{"compound": "LiScCl4", "space_group": "P2/m, No. 10", "method": "DFT (LDA)", "calculated band gap E_g [eV]": 2.89}
{"compound": "ordered Ge0.75Si0.25O2", "space_group": "Pmmm, No. 47", "method": "DFT (r2SCAN)", "cell volume per atom [Å³ per atom]": 9.0}
{"compound": "KMgPCl6", "space_group": "P312", "system": "+3.6% biaxial strain in the (10-10) plane", "method": "DFT (LDA)", "energy relative to the unstrained structure [meV per atom]": 6.215, "direction-averaged in-plane stress σ_ip (positive for tension) [GPa]": 1.039}
{"compound": "BaMg2Sb2", "space_group": "I4/mmm", "method": "DFT (PBEsol)", "cell volume per atom [Å³ per atom]": 29.8, "experimental value": "BaMg2Sb2 (P-3m1): volume = 31.92 Å³/atom (diffraction)"}
{"compound": "MgLa3O", "space_group": "Pm-3m, No. 221", "method": "SevenNet-l3i5 (machine-learned potential)", "cell volume per atom [Å³ per atom]": 26.8}
{"compound": "RhAl3", "space_group": "P4/nmm, No. 129", "method": "DFT (PBEsol)", "DOS within ~0.2 eV of E_F [states/eV per atom]": 0.429, "VRH shear modulus G [GPa]": 48.71, "Hill-averaged Young's modulus [GPa]": 128.3, "second-order elastic constant C11 [GPa]": 195.0, "second-order elastic constant C12 [GPa]": 62.10, "second-order elastic constant C13 [GPa]": 97.10}
{"compound": "SrCu2SiS3Se", "space_group": "P1, No. 1", "system": "+0.8% biaxial strain in the (001) plane", "method": "hybrid DFT (HSE06)", "calculated smallest direct gap [eV]": 2.622}
{"compound": "CaIrGaSi", "space_group": "R3m, No. 160", "method": "DFT (PBEsol)", "bulk resistivity at room temperature [μΩ·cm]": 22.2}